In experiments on MnB2 (P6/mmm), the saturation moment per atom is 0.0833 μB (AlB2 type, bulk magnetic measurements). rVV10 gives AlB2-type manganese diboride (P6/mmm) (remark: in its own antiferromagnetic order) a net moment of 0.00 μB/atom.
optB88-vdW predicts that D8₈ Mn5Si3 (remark: in its own antiferromagnetic order) has a net moment of 0.00 μB/atom.
r2SCAN+U predicts that hexavanadium tridecaoxide (C2/m) has a net moment of 0.21 μB/atom.
revPBE gives cubic Laves phase ZrCr2 a net moment of 0.00 μB/atom.
Measurements on Rh2MnGe (Fm-3m) find a saturation moment per atom of 1.07 μB (L2_1). revTPSS predicts that Heusler Rh2MnGe (Fm-3m) (remark: in its own antiferromagnetic order) has a net moment of 0.00 μB/atom.
r2SCANh predicts that Co4Nb2O9 (P-3c1) (remark: in its own antiferromagnetic order) has a net moment of 0.00 μB/atom.
PBE0 gives spherocobaltite (cobalt(II) carbonate) (remark: in its own antiferromagnetic order) a net moment of 0.00 μB/atom.
PBE+D3 gives tetragonal Mo5Si3 (I4/mcm) a net moment of 0.00 μB/atom.
revPBE+D3 gives Heusler Ni2VSn (remark: in its own antiferromagnetic order) a net moment of 0.00 μB/atom.
AM05 gives La4Cu6MnS10 (P-1) a net moment of 0.24 μB/atom.
AM05 gives NiSO4·H2O (C2/c) (remark: in its own antiferromagnetic order) a net moment of 0.00 μB/atom.
r2SCANh gives spinel LiTi2O4 (Fd-3m) a net moment of 0.14 μB/atom.
vdW-DF3-opt2 predicts that magnesium chromite (Cmcm) (remark: in its own antiferromagnetic order) has a net moment of 0.00 μB/atom.
In the lab, VBO3 (R-3c) shows a saturation moment per atom of 0.362 μB (single crystal, static magnetisation). optB86b-vdW predicts that calcite-type vanadium borate has a net moment of 0.40 μB/atom.
vdW-DF3-opt2 gives Ni2HfGa (Fm-3m) a net moment of 0.00 μB/atom.
MS2 gives Cr2GeC MAX phase (P63/mmc) a net moment of 0.47 μB/atom.
RPBE gives covellite CuS (P63/mmc) a net moment of 0.00 μB/atom.
Measurements on Cs2CuCl4 (tetragonal layered, I4/mmm) find a saturation moment per atom of 0.1557 μB (in the basal plane, 2 K, SQUID magnetization). LAK predicts that cesium tetrachlorocuprate(II) (Pnma) (remark: in its own antiferromagnetic order) has a net moment of 0.00 μB/atom.
In the lab, ZnCr2Se4 (Fd-3m) shows a saturation moment per atom of 0.8571 μB (spinel, 2 K, magnetisation). LDA gives ZnCr2Se4 (Fd-3m) (remark: in its own antiferromagnetic order) a net moment of 0.00 μB/atom.
OFR2 gives Mo5Ge3 (P6_3/mcm) a net moment of 0.00 μB/atom.
In the lab, LuFeO3 (Pnma) shows a saturation moment per atom of 0.0108 μB (orthoferrite, in a saturating field, weak ferromagnetic moment of canted antiferromagnet). r2SCAN0 predicts that orthorhombic LuFeO3 (Pnma) (remark: in its own antiferromagnetic order) has a net moment of 0.00 μB/atom.
HSE06 predicts that B2 HfCo (Pm-3m) has a net moment of 0.49 μB/atom.
r2SCAN predicts that LiEuPSe4 (Ama2) (remark: in its own antiferromagnetic order) has a net moment of 0.00 μB/atom.
r2SCAN gives β-pyrochlore CsOs2O6 (remark: in its own antiferromagnetic order) a net moment of 0.00 μB/atom.